First-principles data

optB86b-vdW predicts that LuNi2B2C (I4/mmm) (remark: doubtful: the average over energy may be far from the value at the Fermi level itself, and can even change the other way) has a N(E) within ~0.4 eV of E_F of 0.406 states/eV per atom.
DFT-PBE predicts that the (010) surface of TiSe (Pnma) (3.4 Å film) has a N(E) within ~0.4 eV of E_F of 1.201 states/eV per atom.
DFT-PBEsol gives In3Al (Pm-3m, no. 221) (remark: doubtful) a N(E) within ~0.4 eV of E_F of 0.498 states/eV per atom.
DFT (LDA) gives silicon incorporated on the arsenic sublattice (Si_As) (site 1 of 2) in Al4NAs2Sb (Pmm2, no. 25) (on 1 of 8 sublattice sites) a N(E) within ~0.4 eV of E_F of 0.122 states/eV per atom.
DFT-PBEsol gives Ta substituting for Zr in HfZr2N3 (P-3m1) (25% Ta) a N(E) within ~0.4 eV of E_F of 0.328 states/eV per atom.
PBE+D3(BJ) predicts that bismuth incorporated on the tin sublattice (Bi_Sn) in SnTiSe4 (P2/m, no. 10) (on 1 of 4 sublattice sites) has a N(E) within ~0.4 eV of E_F of 0.336 states/eV per atom.
revPBE+D3(BJ) predicts that Ga substituting for Sn (next to 1 C) in Sn2CGe (Cm) (1 in 18) has a N(E) within ~0.4 eV of E_F of 0.111 states/eV per atom.
DFT-PBEsol gives Nb5Se2S2 (C2/m, no. 12) a N(E) within ~0.4 eV of E_F of 0.517 states/eV per atom.
DFT-r2SCAN predicts that neutral titanium on the zirconium site (Ti_Zr) in TiZrHf2N4 (C2/m, no. 12) (32-atom supercell) has a N(E) within ~0.4 eV of E_F of 0.380 states/eV per atom.
DFT-PBEsol gives H substituting for C (site 5 of 5) in C5Si7 (P3m1) (20% H) a N(E) within ~0.4 eV of E_F of 0.126 states/eV per atom.
DFT-r2SCAN predicts that P substituting for S (next to 3 Mo) in TaMoS4 (P-6m2) (1 in 36) has a N(E) within ~0.4 eV of E_F of 0.365 states/eV per atom.
DFT-PBEsol gives Sc substituting for Zr in HfZrN2 (P-6m2) (1 in 9) a N(E) within ~0.4 eV of E_F of 0.247 states/eV per atom.
optB86b-vdW gives diamond-cubic Ge (Fd-3m) a N(E) within ~0.4 eV of E_F of 0.050 states/eV per atom, a Hill-averaged shear modulus G_H of 41.83 GPa, a VRH-averaged elastic modulus E of 102.1 GPa, an elastic stiffness c11 of 102.2 GPa, an elastic stiffness c12 of 40.09 GPa and an elastic stiffness c44 of 51.06 GPa. Measurements on it find a shear modulus of 56.46 GPa, a Young's modulus of 130 GPa, a C11 of 128.9 GPa (single crystal, 298 K), a C12 of 48.26 GPa (diamond, single crystal, 298 K) and a C44 of 67 GPa (cubic, single crystal, 298 K, adiabatic).
DFT (LDA) predicts that Cu2HgAgLa4Sb8 (I-42m, no. 121) (remark: doubtful) has a N(E) within ~0.4 eV of E_F of 0.216 states/eV per atom.
DFT-r2SCAN predicts that pyrite-type PtSb2 (Pa-3) has a N(E) within ~0.4 eV of E_F of 0.154 states/eV per atom.
DFT-PBEsol gives Al8Cu3Pt (C222, no. 21) a N(E) within ~0.4 eV of E_F of 0.366 states/eV per atom.
DFT-PBE gives a neutral lanthanum-site vacancy (V_La) in Au5Pd5La2 (P-3m1, no. 164) (36-atom supercell) a N(E) within ~0.4 eV of E_F of 0.439 states/eV per atom.
DFT (LDA) predicts that the neutral silicon self-interstitial (Si_i) in CaF2-type NiSi2 (24-atom supercell) has a N(E) within ~0.4 eV of E_F of 0.329 states/eV per atom.
r2SCAN+rVV10 gives TiPtSi2 (Pmn21) a N(E) within ~0.4 eV of E_F of 0.360 states/eV per atom.
DFT-PBEsol gives a neutral zirconium-site vacancy (V_Zr) (site 2 of 2) in TiZr3N4 (P4/mmm, no. 123) (biaxial ε_∥ = +0.75% on (001), 32 atoms/cell) a N(E) within ~0.4 eV of E_F of 0.309 states/eV per atom.
r2SCAN+rVV10 gives Ti3Se4Te2 (P-3m1, no. 164) a N(E) within ~0.4 eV of E_F of 0.354 states/eV per atom.
DFT-PBEsol gives Au3Cu3Ni2 (P2/m, no. 10) (remark: doubtful: the average over energy may be far from the value at the Fermi level itself, and can even change the other way) a N(E) within ~0.4 eV of E_F of 0.604 states/eV per atom.
DFT-PBE predicts that Cu2FeGeS4 (I-42m) (remark: not the ground state) has a N(E) within ~0.4 eV of E_F of 0.319 states/eV per atom, a spin polarization near E_F of -48.63 % and a largest on-site spin moment of 2.994 μB. When Cu2FeGeS4 (I-42m) is measured, the ordered moment is 3.5 μB (for Fe, 4.2 K, powder neutron diffraction).
DFT (LDA) predicts that the neutral carbon self-interstitial (C_i) in AlWTiC (P-3m1, no. 164) (32-atom supercell) has a N(E) within ~0.4 eV of E_F of 0.380 states/eV per atom.